Simulation summary

YScIn2N4 (Pmm2), +1.6% uniaxial strain along [100] by GGA-PBE → atomic volume 13 A^3/atom
B2Fe3Mg (P6_422) by GGA-PBE → atomic volume 10 A^3/atom
AlP (P63mc), at 10 GPa by r²SCAN+D4 → atomic volume 19 A^3/atom
B2 cobalt aluminide by GGA-PBEsol → atomic volume 11 A^3/atom
InF3 (Fm-3m) by GGA-PBEsol → atomic volume 10 A^3/atom [measured: InF3 (R-3c): volume = 15.19 Å³/atom (diffraction)]
SnGeTe2 (Cm) by GGA-PBEsol → atomic volume 28 A^3/atom
CuAu-I ordered As2GaIn by PET-OMat-S (machine-learned potential) → atomic volume 27 A^3/atom
CsCd4As3 (P4/mmm) by LDA → atomic volume 26 A^3/atom [measured: volume = 27.29 Å³/atom (200 K, diffraction)]
1T-HfSe2 (P-3m1), -0.75% biaxial strain in the (0001) plane by LDA → atomic volume 23 A^3/atom
GePt4Si3 (Pm) by PW91 → atomic volume 16 A^3/atom
HfPtS4 (P2/m), under uniaxial strain of +2% in the [100] direction by PBE+D3(BJ) → atomic volume 20 A^3/atom
HfS8Sn2Zr (C2/m) by r²SCAN → atomic volume 24 A^3/atom
Gd2P3Zn (Pnma) by PBE+U → atomic volume 21 A^3/atom
WMoSi4 (P2) by GGA-PBEsol → atomic volume 13 A^3/atom
AgLi3 (Fm-3m) by PET-MAD-S 1.6 (machine-learned potential) → atomic volume 17 A^3/atom
AuCdGa4 (Pmn21) by GGA-PBEsol → atomic volume 19 A^3/atom
As3Ga5P2 (I-4m2) by PET-MAD-S 1.6 (machine-learned potential) → atomic volume 22 A^3/atom
anti-K2NiF4-type OP2Sr4, (001) biaxial strain, ε = +3% by GGA-PBE → atomic volume 28 A^3/atom
Li2FeP2S6 (P312), +1% biaxial strain in the (0001) plane by GGA-PBEsol → atomic volume 18 A^3/atom
AuBr6Na2Y (Fm-3m) by revPBE → atomic volume 35 A^3/atom
KO6ScTi2 (Amm2) by MACE-MPA-0 (machine-learned potential) → atomic volume 12 A^3/atom
Ge3Si5 (Cm), (100) biaxial strain, ε = +3% by r²SCAN → atomic volume 23 A^3/atom
CCd4I4 (I4/mmm) by GGA-PBE → atomic volume 27 A^3/atom
AsGeNZn (P3m1), at 7.5 GPa by PBE+D3 → atomic volume 16 A^3/atom
Cd2Se3Sn2Te (P4/mmm) by SevenNet-0 (machine-learned potential) → atomic volume 27 A^3/atom
Au2CuSn3 (R-3c), at 3 GPa by PET-MAD-S 1.6 (machine-learned potential) → atomic volume 21 A^3/atom
HgSTeZn (P4/mmm) by r²SCAN → atomic volume 23 A^3/atom
BaClF (P4/nmm) by PBEsol+D3 → atomic volume 22 A^3/atom [measured: volume = 23.56 Å³/atom (diffraction)]
AgCa2Sn (Amm2) by GGA-PBEsol → atomic volume 27 A^3/atom
BiN2OSb (Cc) by GGA-PBEsol → atomic volume 16 A^3/atom
α-cristobalite silica by MACE-MPA-0 (machine-learned potential) → atomic volume 16 A^3/atom [measured: volume = 14.11 Å³/atom (10 K, diffraction)]
Au2PPbSb (Amm2), under uniaxial strain of +3.6% in the [010] direction by PET-OMAD-S (machine-learned potential) → atomic volume 26 A^3/atom